PBEsol run on Mg₅HgS₄Se₂ (P3m1, No. 156) finished: V/N = 24.2 Å^3/atom
r2SCAN run on Y3SiN (Cmcm), -1% biaxial strain in the (001) plane finished: V/N = 20.7 Å^3/atom
r2SCAN run on Cu₂AlBO₄ (I4̄, No. 82) finished: V/N = 9.4 Å^3/atom
r2SCAN run on Sr₂YVO₆ (P2₁/c, No. 14), under 8 GPa finished: V/N = 12.6 Å^3/atom
rVV10 run on C₆H₆Cl₆FeO₉Ru₂ (P1̄, No. 2), under 1 GPa finished: V/N = 14.9 Å^3/atom; vs experiment: C6H6Cl6FeO9Ru2 (P-1) at ambient pressure: volume = 16.04 Å³/atom (120 K, diffraction)
r2SCAN run on WTi2Si2C5 (R3m) finished: V/N = 12.0 Å^3/atom
PBEsol run on Zn₇Cu (Fmmm, No. 69), (010) biaxial strain, ε = -4.5% finished: V/N = 12.9 Å^3/atom
HSE06 run on LiScZr2O6 (R3) finished: V/N = 11.9 Å^3/atom
MACE-MPA-0 (machine-learned potential) run on Ti₉Al₃C₂N (P3̄m1, No. 164), (101̄0) biaxial strain, ε = -2.4% finished: V/N = 13.8 Å^3/atom
r2SCAN run on Pb₃Hg₂S₄Se (I4̄m2, No. 119) finished: V/N = 32.4 Å^3/atom
rVV10 run on NiSnBi (R3̄m, No. 166) finished: V/N = 24.1 Å^3/atom
EAM (force field) run on Ti₂Fe (I4/mmm, No. 139), (110) biaxial strain, ε = +1.5% (remark: doubtful: it relaxed to a cell whose proportions differ from the given one's by over 8%) finished: V/N = 15.4 Å^3/atom